First-principles data

When ordered Cd0.25Zn0.75O in P3m1 is calculated with PBE, the volume per atom is 13 Å^3/atom. We ran PET-MAD-S 1.6 (machine-learned potential) on intermetallic Ag2CuAl2 in Immm (+0.5% equibiaxial strain in (001)) and found that its volume per atom is 16 Å^3/atom. We ran GFN1-xTB (tight binding) on WS2 (tungsten sulfide) in P63/mmc and found that its volume per atom is 17 Å^3/atom. When it is measured, the volume is 17.68 Å³/atom (diffraction). When NbVN2 (niobium vanadium nitride) in Pmm2 is calculated with r2SCAN, the volume per atom is 10 Å^3/atom. When wurtzite BP is calculated with rev-vdW-DF2, the volume per atom is 12 Å^3/atom. In the lab, BP (F-43m) shows a volume of 11.77 Å³/atom (diffraction). When Y2CoZn4Pb4 in Pmm2 is calculated with PET-OMat-S (machine-learned potential), the volume per atom is 22 Å^3/atom. When hexagonal Mg2Ni in P6222 (+1.5% equibiaxial strain in (10-10)) is calculated with MACE-MPA-0 (machine-learned potential), the volume per atom is 18 Å^3/atom. Measurements on unstrained Mg2Ni (P6222) find a volume of 17.25 Å³/atom (diffraction). We ran PBE on intermetallic HfCu5 in F-43m (pressure: 10 GPa) and found that its volume per atom is 13 Å^3/atom. We ran PBEsol on intermetallic LiAl in P4/mmm and found that its volume per atom is 15 Å^3/atom. We ran PBE on Al2PBi in R3m (+1.5% biaxial strain in the (11-20) plane) and found that its volume per atom is 27 Å^3/atom. When AlBP2 in P3m1 (+1% equibiaxial strain in (0001)) is calculated with PET-OMat-S (machine-learned potential), the volume per atom is 16 Å^3/atom. When ScTiN2 (scandium titanium nitride) in P-3m1 is calculated with PET-OMat-S (machine-learned potential), the volume per atom is 10 Å^3/atom. We ran SevenNet-0 (machine-learned potential) on MgZnSnSe4 in C2/m and found that its volume per atom is 25 Å^3/atom. We ran PBEsol on Zn4SSe3 in Pm (remark: doubtful: it relaxed to a cell whose proportions differ from the given one's by over 8%) and found that its volume per atom is 22 Å^3/atom. When rock-salt SnTe in Fm-3m is calculated with MACE-MPA-0 (machine-learned potential), the volume per atom is 33 Å^3/atom. As measured, it has a volume of 31.55 Å³/atom (diffraction). We ran PBE on rutile SnO2 in P42/mnm and found that its volume per atom is 13 Å^3/atom. When it is measured, the volume is 11.92 Å³/atom (diffraction). We ran SevenNet-0 (machine-learned potential) on SnSiO4 in P21 (at 1.5 GPa) and found that its volume per atom is 15 Å^3/atom. We ran PBE on PbZnS2 (lead zinc sulfide) in P3m1 and found that its volume per atom is 27 Å^3/atom. We ran LDA on Li6ZnCl8 (lithium zinc chloride) in Fm-3m and found that its volume per atom is 16 Å^3/atom. When CrMnTe2 (chromium manganese telluride) in Imm2 is calculated with MACE-MPA-0 (machine-learned potential), the volume per atom is 23 Å^3/atom. We ran PBE on Dy4Fe6RhGe6 (dysprosium iron rhodium germanide) in Im-3m and found that its volume per atom is 16 Å^3/atom. When Pb3Sn2MgS6 in P4mm (at 0.5 GPa) is calculated with r2SCAN, the volume per atom is 25 Å^3/atom. When MgZn3O4 in P-43m (-3% uniaxial strain along [001]) is calculated with PET-MAD-S 1.6+D3(BJ) (machine-learned potential), the volume per atom is 12 Å^3/atom. When ordered Cd0.2Zn0.8S in R3m is calculated with PBEsol, the volume per atom is 20 Å^3/atom.